Computed values

Cs2MnF6 in P-3m1, +1% biaxial strain in the (0001) plane
functional: DFT (r2SCAN)
net magnetization: 0.3 μB/atom

NpCl3 in P63/m, +1.5% strain along [0001], no Poisson relaxation
functional: hybrid DFT (HSE06)
net magnetization: 1.0 μB/atom

Mn3FeRu12 in Im-3m
functional: N12
net magnetization: 0.3 μB/atom

MnFe4Pt3Pd4 in Pmmm, sheared by +3% between the [100] and [010] axes
functional: HSE12s
remark: not the ground state
net magnetization: 1.7 μB/atom

TiFePtNi in P4mm, in the MnFePtNi lattice
functional: DFT (r2SCAN)
net magnetization: 0.7 μB/atom

cubic SrVO3 in Pm-3m, sheared by +4.5% between the [110] and [001] axes
functional: rMS-RPBEl
net magnetization: 0.2 μB/atom

Fe7Ru in Fm-3m
functional: DFT (PBEsol)
net magnetization: 0.1 μB/atom

ReRu2Sb in Fm-3m, in the MnRu2Sb lattice
functional: hybrid DFT (HSE06)
net magnetization: 1.0 μB/atom

wolframite-type NiMoO4
functional: DFT (PBEsol)
net magnetization: 0.3 μB/atom

Ba2CoB2O6 in R-3m, (0001) plane strained biaxially by +3.6%
functional: DFT (PBEsol)
net magnetization: 0.3 μB/atom

Mn3B4 in Immm
functional: DFT (PBEsol)
net magnetization: 0.6 μB/atom

NbCo2Cu in I4/mmm, on the lattice of MoCo2Cu
functional: DFT (r2SCAN)
net magnetization: 0.0 μB/atom

UCo2Si2 in Fmmm
functional: mBEEF
net magnetization: 0.2 μB/atom

Ti3VCrN5 in R3m
functional: DFT (PBEsol)
net magnetization: 0.2 μB/atom

Mo3VTe8 in Pmm2
functional: rVV10
net magnetization: 0.1 μB/atom

C16H24I4CuN2 in C2
functional: rVV10
net magnetization: 0.0 μB/atom

Cd5MnPt6 in Immm
functional: HSE12
net magnetization: 0.4 μB/atom

Fe5Al in C2/m, magnetic ordering: ferromagnetic
functional: DFT (PBEsol)
net magnetization: 1.6 μB/atom

Cu3Au-type Ni3In
functional: WC
net magnetization: 0.1 μB/atom

PbMn4Se2Te3 in I-4m2
functional: DFT (r2SCAN)
net magnetization: 2.0 μB/atom

CoFePdNi in P2/m
functional: DFT (r2SCAN)
remark: doubtful: the cell isn't fully relaxed
net magnetization: 1.5 μB/atom
expt.: Fe0.25Co0.25Ni0.25Pd0.25 (alloy, Fm-3m): saturation moment per atom 1.478 μB (magnetization isotherm at 50 K)

NdAgIn3 in I4mm
functional: hybrid DFT (HSE06)
net magnetization: 0.6 μB/atom

Fe2Ni7 in P-62m, +2.4% biaxial strain in the (10-10) plane
functional: r2SCAN-L
net magnetization: 1.1 μB/atom

USbS in I4/mmm
functional: HISS
net magnetization: 0.8 μB/atom